Computed values

Ce2Cu2In [P4/mbm] by OFR2 (remark: doubtful: it includes the strain energy of another functional's geometry) => energy of formation -0.2 eV/atom
Ti4ZnGe7 [I-4m2], neutral Ge-on-Ti antisite (10-fold site), 48-atom cell, from the pure elements by DFT (LDA) (remark: doubtful: it includes the strain energy of another functional's geometry) => defect formation energy 3.5 eV
Ge7S3SeTe3 [P1] by hybrid DFT (HSE06) => calculated widest gap near the Fermi level 0.251 eV, calculated gap between filled and empty levels 0.251 eV
Mg4IrRh3 [R-3m], (10-10) surface plane, 6.3 Å thick layer by hybrid DFT (HSE06) => density of states within about 0.2 eV of the Fermi level 0.482 states/eV per atom
Fe3Ge [Pm-3m] by r2SCAN+rVV10 => density of states within about 0.4 eV of the Fermi level 0.453 states/eV per atom, spin polarisation near the Fermi level -3.53 %, largest spin moment on one atom 2.728 μB; vs experiment: ordered moment = 2.2 μB (for Fe, by magnetisation measurements)
CdBe3Te4 [I-42m] by WC => calculated band gap 2.0 eV
WSTe, atomically thin sheet by HISS => calculated widest gap near the Fermi level 1.829 eV, calculated gap between filled and empty levels 1.829 eV
ScNbSi [I4/mmm], (100) surface plane, 5.7 Å thick layer by DFT (r2SCAN) => surface energy 2.0 J/m2
Sn2Ge4SeTe5 [P1], neutral Sn monovacancy (next to 1 Se and 5 Te), 24-atom host supercell by hybrid DFT (HSE06) => calculated widest gap near the Fermi level 0.437 eV, calculated gap between filled and empty levels 0.000 eV
Mg2YAu [F-43m], Sc substituting for Y, 1 in 8 by DFT (r2SCAN) (remark: doubtful: the k-mesh, or the interpolation on it, may be too coarse) => density of states within about 0.4 eV of the Fermi level 0.458 states/eV per atom
Pd2Ge [I4/mmm], Bi substitutional on Ge, 1 of 8 replaced by vdW-DF2 (remark: doubtful: it includes the strain energy of another functional's geometry) => substitution energy 1.0 eV
Zr2CrTi2Mn [Cmcm] by DFT (r2SCAN) (remark: doubtful: it includes the strain energy of another functional's geometry) => energy of mixing from Zr2CrMn3 and Zr2CrTi3 in the P63/mmc structure 4.872 meV/atom
yttrium indate [P63cm], Ru substitutional on In, 1 of 6 replaced by DFT (LDA) => net spin moment of the cell 3.062 μB, largest spin moment on one atom 2.223 μB
LiZn2GaO4 [I-42m], neutral Li monovacancy, 32-atom supercell, referenced to the pure elements by DFT (r2SCAN) => defect formation energy 5.3 eV
ScIr2In [Fm-3m], Sn substitutional on In, 1 of 8 replaced by DFT-PBEsol => substitution energy 0.0 eV
MnCo2Pb [Fm-3m] by r2SCAN+rVV10 => volume 14 Å³/atom